1. SrPdNiBiSb (P4/nmm): DFT (LDA) (remark: doubtful: it includes the strain energy of another functional's geometry) ΔH_f -0.6 eV/atom
2. Ge1 O4 Si1 (Cm), Cm ordering, 50% unlike pairs: AM05 (remark: doubtful: it includes the strain energy of another functional's geometry) ΔH_f -2.2 eV/atom
3. CoPt2AgAl4 (Pmmm): DFT-PBEsol ΔH_f -0.6 eV/atom
4. EuNi4Sb2 (R-3m): MACE-MPA-0 (machine-learned potential) ΔH_f -0.3 eV/atom
5. In3GaSb4 (I-42m): TM (remark: doubtful: it includes the strain energy of another functional's geometry) ΔH_f 0.0 eV/atom
6. S3 Si2 (P3̄1m): DFT-HSE06 (remark: doubtful: it includes the strain energy of another functional's geometry) ΔH_f -0.3 eV/atom
7. Au3 Cu2 Sn1 (Cmmm): PET-OMAD-S (machine-learned potential) ΔH_f 0.0 eV/atom
8. stumpflite (PtSb): PET-OMat-S (machine-learned potential) ΔH_f -0.4 eV/atom [expt.: formation enthalpy -105 kJ/mol, or -0.545 eV/atom (298.15 K, direct synthesis calorimetry)]
9. TaV2Mo2Si10 (I4/mmm): DFT (LDA) (remark: doubtful: it includes the strain energy of another functional's geometry) ΔH_f -0.5 eV/atom
10. Cu1 Pd2 Sn4 (R3̄m): DFT-PBEsol ΔH_f -0.3 eV/atom
11. stannite Cu2CdSnS4 (I-42m): SevenNet-0 (machine-learned potential) ΔH_f -0.4 eV/atom
12. Au2 Cu1 Mg3 Y3 (P6̄2m): DFT-PBEsol ΔH_f -0.5 eV/atom
13. C₃₂H₃₄N₂O₂S₂ (P1̄): r²SCAN+D3(BJ) ΔH_f -0.2 eV/atom
14. Al6 Ni1 Ru1 Ti4 (Imm2): DFT-r2SCAN ΔH_f -0.5 eV/atom
15. Al3 La1 Pd2 Rh1 Y2 (Amm2): mBEEF ΔH_f -1.0 eV/atom
16. Ir3 Mo1 Zr4 (I4/mmm): AM05 (remark: doubtful: it includes the strain energy of another functional's geometry) ΔH_f -0.7 eV/atom